Calculated properties

| Crystal | Space group | Case | Theory | Remark | Average volume per atom [Å³ per atom] | measured |
|---|---|---|---|---|---|---|
| orthorhombic Mn2Zr2O7 | Ima2 | - | PBE+U | - | 13.9 | - |
| tetragonal SnO2 | P4_2/nmc | - | GGA-PBE | - | 11.9 | SnO2 (P42/mnm): volume = 11.91 Å³/atom (diffraction) |
| rhombohedral Li3Fe3TeO8 | R-3m | - | GGA-PBEsol | - | 10.3 | - |
| aurivilliusite (Hg2OI) | - | - | LDA | - | 24.2 | volume = 25.21 Å³/atom (diffraction) |
| monoclinic Ge6SeTe5 | Cm | - | GGA-PBEsol | - | 25.4 | - |
| rhombohedral GeSn4 | R-3m | +2.4% uniaxial strain along [010] | SevenNet-l3i5 (machine-learned potential) | - | 33.5 | - |
| rhombohedral LuGa3O6 | R3 | - | MACE-MPA-0+D3(BJ) (machine-learned potential) | - | 10.6 | - |
| monoclinic SnGe2O6 | C2 | -1.2% biaxial strain in the (001) plane | r²SCAN | - | 14.4 | - |
| trigonal CdHgSSe | P3m1 | - | vdW-DF | - | 29.1 | - |
| trigonal YScAlN3 | P3m1 | -1.6% biaxial strain in the (10-10) plane | GGA-PBEsol | - | 11.0 | - |
| monoclinic Mg3CdZn4O8 | Pm | - | MACE-MPA-0+D3(BJ) (machine-learned potential) | - | 12.5 | - |
| tetragonal Cd2SnMgO4 | P4mm | - | r2SCAN+D3(BJ) | - | 14.0 | - |
| trigonal CuIr3Ni2 | P3m1 | - | r²SCAN | - | 12.9 | - |
| tetragonal Mg5Cd2O7 | I4/mmm | -1.5% biaxial strain in the (001) plane | PET-MAD-S 1.6 (machine-learned potential) | - | 10.5 | - |
| trigonal CrSbCl | P3m1 | - | LDA | not the ground state | 21.6 | - |
| monoclinic BiMn2VO7 | Cm | +2% biaxial strain in the (001) plane | MACE-MPA-0 (machine-learned potential) | - | 13.2 | - |